Measurements on AgInTe2 (I-42d) find a longitudinal speed of sound of 3.125 km/s (polycrystal, 295 K, ultrasonic pulse-echo), a transverse speed of sound of 1.504 km/s (polycrystal, 295 K, ultrasonic pulse-echo) and a Debye temperature of 156 K (chalcopyrite, calorimetric, 0 K value, low-temperature specific heat). DFT (PBEsol) gives AgInTe2 in #122 an elastic constant C44 of 20.06 GPa, a Poisson's ratio (Hill average) of 0.354, a longitudinal speed of sound in a polycrystal of 3.253 km/s, a transverse speed of sound in a polycrystal of 1.547 km/s and an elastic Debye temperature of 161.6 K. DFT (PBEsol) gives CaK2Se2 in #164 a volume of 30.7 Å³ per atom. MACE-MPA-0 (machine-learned potential) gives Cd3Be3Se2Te4 in Cm a shear modulus (Hill average) of 22.58 GPa, a Young's modulus (Hill average) of 58.96 GPa, a Poisson's ratio (Hill average) of 0.306, a longitudinal speed of sound in a polycrystal of 3.912 km/s, a transverse speed of sound in a polycrystal of 2.070 km/s and an elastic Debye temperature of 229.3 K. r²SCAN+D3(BJ) predicts that ZrS2I2 in P-1 has a formation energy of -1.31 eV per atom. r2SCAN meta-GGA gives In3Ga2BSb6 in #156 ((11-20) in-plane biaxial strain of -2%) an energy relative to the unstrained cell of 7.749 meV/atom and a mean in-plane stress, positive in tension of -2.114 GPa. As measured, unstrained Y2O3 (Ia-3) has a band gap of 5.6 eV (approximate). r2SCAN meta-GGA predicts that A-type Y2O3 in P-3m1 (-3% uniaxial strain along [11-20]) has a theoretical smallest direct gap of 5.110 eV. r2SCAN meta-GGA predicts that MnRh2In in #123 ((001) in-plane biaxial strain of -2%) has a density of states within about 0.2 eV of the Fermi level of 0.435 states/eV per atom, a mean Fermi velocity of 4.039 10⁵ m/s, a spin polarisation near the Fermi level of 50.11 %, a largest spin moment on one atom of 3.989 μB, an energy relative to the unstrained cell of 9.386 meV/atom and a mean in-plane stress, positive in tension of -4.925 GPa. SOGGA predicts that Fe4CoBi4 in #87 has a density of states within about 0.2 eV of the Fermi level of 0.800 states/eV per atom, a spin polarisation near the Fermi level of -35.01 % and a largest spin moment on one atom of 2.539 μB. DFT (PBEsol) gives Ga4Se3S2 in #12 a formation energy of -0.51 eV per atom. r2SCAN meta-GGA gives Li5MnPt6 in #71 (lattice fixed to that of Mg5MnPt6) a net magnetic moment of 0.37 μB per atom. r2SCAN meta-GGA predicts that Ag2PbVO4 in #187 has a density of 7.035 g/cm³, a mean distance to the nearest neighbour of 2.092 Å, a lattice constant a of 3.893 Å, a lattice constant c of 9.674 Å and a mean distance from the V site to its 2 nearest neighbours of 1.766 Å. r2SCAN meta-GGA gives YGa3 in #221 (remark: without LO-TO splitting) a highest zone-center phonon frequency of 212 cm⁻¹. MGGAC gives MnRu in #221 (lattice fixed to that of MnFe) a density of states within about 0.2 eV of the Fermi level of 0.434 states/eV per atom, a mean Fermi velocity of 7.174 10⁵ m/s, a spin polarisation near the Fermi level of 55.74 % and a largest spin moment on one atom of 2.972 μB. rev-vdW-DF2 gives Sc4HfCd5 in #123 a density of states within about 0.2 eV of the Fermi level of 1.089 states/eV per atom. HSEsol gives Ni6Al5Si in #65 a volume of 11.3 Å³ per atom. WC predicts that LaCr2SiGeC in #99 (remark: doubtful: it includes the strain energy of another functional's geometry) has a formation energy of -0.43 eV per atom. DFT-LDA predicts that AlB2-type ZrB2 in #191 (+2% uniaxial deformation along [0001], cell otherwise fixed) has a density of states within about 0.2 eV of the Fermi level of 0.103 states/eV per atom, an energy relative to the unstrained cell of 5.225 meV/atom and a uniaxial stress, positive in tension of 8.987 GPa. vdW-DF3-opt2 gives Ti8SiGeC4S2 in #44 (at a pressure of 8 GPa) a density of states within about 0.4 eV of the Fermi level of 0.351 states/eV per atom. HLE16 predicts that Li3AgI4 in #25 has a theoretical band gap of 4.81 eV. GFN1-xTB (tight binding) gives Sn2SiGe2 in #160 ((0001) in-plane biaxial strain of -1.2%) a volume of 26.9 Å³ per atom. DFT (PBEsol) gives Sc3TiN2 in #194 (at a pressure of 6 GPa) a density of states within about 0.4 eV of the Fermi level of 0.704 states/eV per atom. MACE-MPA-0 (machine-learned potential) gives Cu2CoCl4 in #121 a bulk modulus of 18 GPa. rVV10 gives HfZrTaS6 in Cm (remark: without LO-TO splitting) a highest zone-center phonon frequency of 338 cm⁻¹. r2SCAN meta-GGA gives Hf5Mo2 in I4/mmm a formation energy of 0.02 eV per atom. PET-OMat-S (machine-learned potential) predicts that LiLuO2 in #141 ((110) in-plane biaxial strain of +0.75%) has a volume of 12.1 Å³ per atom. When unstrained FeGa3 (P42/mnm) is measured, the volume is 16.12 Å³/atom (diffraction). r2SCAN meta-GGA gives FeGa3 in P42/mnm (-0.75% uniaxial strain along [100]) a volume of 15.5 Å³ per atom. DFT (PBEsol) gives In4NSb3 in #23 a volume of 23.5 Å³ per atom. PET-MAD-S 1.6 (machine-learned potential) gives CdAl8 in #139 (remark: without LO-TO splitting) a highest zone-center phonon frequency of 295 cm⁻¹. PET-MAD-S 1.6 (machine-learned potential) gives Ag2Te3 in #166 (remark: doubtful: it includes the strain energy of another functional's geometry) a formation energy of 0.01 eV per atom. r2SCAN meta-GGA predicts that Hf5Al4 in #193 has a formation energy of -0.37 eV per atom. vdW-DF-C09 predicts that LiVRhTl in #216 (lattice fixed to that of LiTaRhTl) has a hole mass (harmonic mean over directions) of 0.332 m_e, a shear modulus (Hill average) of 17.96 GPa, a Young's modulus (Hill average) of 50.95 GPa, an elastic constant C11 of 135.3 GPa and an elastic constant C12 of 89.09 GPa. DFT (PBEsol) gives Fe4Co3Pd in I4/mmm a net magnetic moment of 2.04 μB per atom.